LDA run on monoclinic tetraboron carbide (space group Cm) finished: cell volume per atom = 7.0 Å3/atom
PBE run on monoclinic Na2CdGe2Se6 (space group Cc) finished: cell volume per atom = 29.1 Å3/atom [experiment: volume 27.11 Å³/atom (296 K, diffraction)]
vdW-DF-cx run on hexagonal iridium trisilicide (space group P63mc) finished: cell volume per atom = 15.5 Å3/atom [experiment: volume 13.57 Å³/atom (diffraction)]
PBE+D3 run on AlB2-type terbium diboride finished: cell volume per atom = 12.0 Å3/atom [experiment: volume 12.20 Å³/atom (diffraction)]
PBE+U run on Pb2VO2(SeO3)2Cl (space group P21) finished: cell volume per atom = 16.8 Å3/atom [experiment: volume 15.75 Å³/atom (293 K, diffraction)]
PBE run on orthorhombic CsPbBr3 (space group Pnma) finished: cell volume per atom = 41.9 Å3/atom [experiment: volume 39.66 Å³/atom (293 K, diffraction)]
PBEsol run on cubic Fe2MnSi (space group Fm-3m) finished: cell volume per atom = 10.5 Å3/atom [experiment: volume 10.92 Å³/atom (diffraction)]
r2SCAN0 run on tetragonal Pb4Ga4GeS12 (space group P-421c) finished: cell volume per atom = 24.1 Å3/atom [experiment: volume 23.43 Å³/atom (293 K, diffraction)]
optB86b-vdW run on orthorhombic CsYZnSe3 (space group Cmcm) finished: cell volume per atom = 29.6 Å3/atom [experiment: volume 29.82 Å³/atom (153 K, diffraction)]
optB88-vdW run on rhombohedral dipotassium magnesium dicarbonate (space group R-3m) finished: cell volume per atom = 12.0 Å3/atom
vdW-DF2 run on inverse spinel magnesium ferrite (space group Imma) finished: cell volume per atom = 11.0 Å3/atom [experiment: MgFe2O4 (P4122): volume 9.98 Å³/atom (diffraction)]
HSEsol run on double perovskite Ba2CoWO6 finished: cell volume per atom = 12.9 Å3/atom [experiment: volume 13.30 Å³/atom (diffraction)]
rev-vdW-DF2 run on orthorhombic Ba5In4Te4S7 (space group Imm2) finished: cell volume per atom = 31.6 Å3/atom [experiment: volume 31.43 Å³/atom (293 K, diffraction)]
PBEsol run on hexagonal trisodium antimonide (space group P63/mmc) finished: cell volume per atom = 28.9 Å3/atom [experiment: volume 29.48 Å³/atom (diffraction)]
optB86b-vdW run on TiCl4 (space group P21/c) finished: cell volume per atom = 29.1 Å3/atom [experiment: volume 29.62 Å³/atom (150 K, diffraction)]
MS2 run on tetragonal LaOCl (space group P4/nmm) finished: cell volume per atom = 19.3 Å3/atom [experiment: volume 19.46 Å³/atom (diffraction)]
r2SCAN+D3 run on YB4 (space group P4/mbm) finished: cell volume per atom = 10.0 Å3/atom [experiment: volume 10.16 Å³/atom (diffraction)]
HSE06 run on orthorhombic NaGe3P3 (space group Pmc21) finished: cell volume per atom = 22.9 Å3/atom [experiment: volume 22.51 Å³/atom (93 K, diffraction)]
rev-vdW-DF2 run on α-CsCl (space group Pm-3m) finished: cell volume per atom = 34.4 Å3/atom [experiment: volume 34.84 Å³/atom (diffraction)]
PBE+D3 run on tetragonal La4InSbS9 (space group P41212) finished: cell volume per atom = 24.4 Å3/atom [experiment: volume 24.90 Å³/atom (293 K, diffraction)]
SCAN run on HoIr (space group Pm-3m) finished: cell volume per atom = 19.0 Å3/atom [experiment: volume 19.36 Å³/atom (diffraction)]
LDA run on Pb3(B3O7)(NO3) (space group Pnma) finished: cell volume per atom = 12.8 Å3/atom [experiment: volume 13.46 Å³/atom (293 K, diffraction)]
r2SCAN run on skutterudite rhodium triantimonide finished: cell volume per atom = 25.3 Å3/atom [experiment: volume 24.59 Å³/atom (diffraction)]
r2SCAN+D3 run on δ-caesium lead iodide (space group Pnma) finished: cell volume per atom = 45.1 Å3/atom [experiment: volume 44.39 Å³/atom (293 K, diffraction)]